Calculated properties

When IrCo3GeSi3 (R3) is calculated with DFT (r2SCAN), the atomic volume is 11.7 Å³ per atom.

We ran DFT (PBE) on MgScAlO4 (R3m) and found that its computed band-gap energy is 4.41 eV.

When Br$_{6}$Ca$_{2}$Pb (P$\bar{3}$m1, #164) is calculated with DFT (PBE), the directional harmonic mean hole mass ⟨1/m$_{h}$*⟩⁻¹ is 0.938 m₀, the Hill shear modulus is 7.88 GPa, the E$_{Hill}$ is 21.80 GPa, the elastic stiffness coefficient c$_{11}$ is 41.76 GPa and the elastic stiffness coefficient c$_{12}$ is 22.17 GPa.

When AlPb$_{2}$ (I4/mmm, #139) is calculated with PET-OMat-S (machine-learned potential), the Hill shear modulus is 5.13 GPa, the E$_{Hill}$ is 14.63 GPa, the elastic stiffness coefficient c$_{11}$ is 55.02 GPa, the elastic stiffness coefficient c$_{12}$ is 29.20 GPa, the elastic stiffness coefficient c$_{13}$ is 26.66 GPa and the elastic stiffness coefficient c$_{33}$ is 32.31 GPa.

We ran WC on a sheet of ordered W$_{0.5}$Mo$_{0.5}$S$_{2}$ and found that its computed band-gap energy is 1.65 eV.

When Ge$_{2}$SSe$_{3}$Sn$_{2}$ (Pm, #6) (at p = 3 GPa) is calculated with PW91, the computed band-gap energy is 0.27 eV.

When chalcopyrite CuGaSe$_{2}$ (+3% isotropic strain within the (001) plane) is calculated with r2SCAN+D3(BJ), the computed smallest valence-to-conduction band gap at the same k-point is 0.520 eV. In the lab, unstrained CuGaSe2 (chalcopyrite, I-42d) shows a band gap of 1.71 eV.

We ran HSE06@PBE on AsAu$_{2}$O$_{8}$P (C2, #5) (+1.5% isotropic strain within the (001) plane) and found that its computed smallest valence-to-conduction band gap at the same k-point is 3.496 eV.

When a sheet of Sb2Te3 is calculated with PBE+D3(BJ), the computed smallest valence-to-conduction band gap at the same k-point is 0.988 eV.

We ran hybrid DFT (HSE06) on ordered Cd$_{0.5}$Hg$_{0.5}$Te (P$\bar{4}$m2, #115) (at p = 1 GPa) and found that its computed smallest valence-to-conduction band gap at the same k-point is 0.658 eV.

When MoN$_{2}$Zr (P$\bar{6}$m2, #187) is calculated with DFT (PBEsol), the heat of formation is -1.03 eV atom⁻¹.

We ran PET-OMAD-S (machine-learned potential) on Pb$_{4}$S$_{2}$SeTe (Pm, #6) (remark: doubtful: it includes the strain energy of another functional's geometry) and found that its heat of formation is -0.44 eV atom⁻¹.

When tetragonal SiS2 (I-42d) is calculated with DFT (r2SCAN), the atomic volume is 22.3 Å³ per atom. In experiments on SiS2 (I-42d), the volume is 21.34 Å³/atom (diffraction).

When Ge3S2Se (P-3m1) is calculated with DFT (r2SCAN), the min. optical phonon freq. at Γ (imag. as negative) is -142.2 1/cm.

We ran DFT (PBE) on C$_{12}$CdNa (P6/mmm, #191) (remark: doubtful: it relaxed to a cell whose proportions differ from the given one's by over 8%) and found that its atomic volume is 14.3 Å³ per atom.

We ran HSE03 on BaTiTe2H2 (Pmm2) (+2.25% biaxial strain in the (100) plane) and found that its computed smallest valence-to-conduction band gap at the same k-point is 0.350 eV.

When P$_{2}$S$_{3}$Zr$_{3}$ (P$\bar{6}$2m, #189) (uniaxial strain ∥ [0001]: -1%) is calculated with PET-OMAD-S (machine-learned potential), the atomic volume is 19.0 Å³ per atom.

When MoCo3 (Pm-3m) is calculated with DFT (PBEsol), the D$_{calc}$ is 10.21 g/cm3, the mean nearest-neighbour (NN) spacing is 2.503 Å, the lattice parameter a is 3.540 Å and the average Mo-site bond length (12 nearest neighbors) is 2.503 Å.

When Al$_{2}$N$_{5}$Sc$_{2}$Y (R3m, #160) (ordering with R3m symmetry, 10% of pairs unlike) is calculated with WC (remark: doubtful: it includes the strain energy of another functional's geometry), the E$_{rel}$ (reference: R3m ordering, 20% unlike pairs) is 3.206 meV atom⁻¹.

We ran hybrid DFT (HSE06) on Hg$_{5}$S$_{7}$SeZn$_{3}$ (P3m1, #156) and found that its computed band-gap energy is 0.41 eV.

We ran PET-OMat-S (machine-learned potential) on ordered Ga$_{0.2}$Al$_{0.8}$Sb (R3m, #160) and found that its Hill shear modulus is 28.09 GPa, its E$_{Hill}$ is 70.63 GPa, its elastic stiffness coefficient c$_{11}$ is 90.74 GPa, its elastic stiffness coefficient c$_{12}$ is 29.90 GPa, its elastic stiffness coefficient c$_{13}$ is 24.52 GPa and its elastic stiffness coefficient c$_{33}$ is 96.56 GPa.

When Br$_{6}$Cs$_{5}$Rb (P2/m, #10) (uniaxial strain ∥ [100]: -0.8%) is calculated with PW91 (remark: doubtful), the directional harmonic mean hole mass ⟨1/m$_{h}$*⟩⁻¹ is 1.380 m₀.

We ran DFT (r2SCAN) on CrF$_{6}$MnRb (Imma, #74) and found that its net magnetization is 0.89 μB per atom.

When ZrMoCS (P-6m2) is calculated with PET-MAD-S 1.6 (machine-learned potential), the atomic volume is 14.3 Å³ per atom.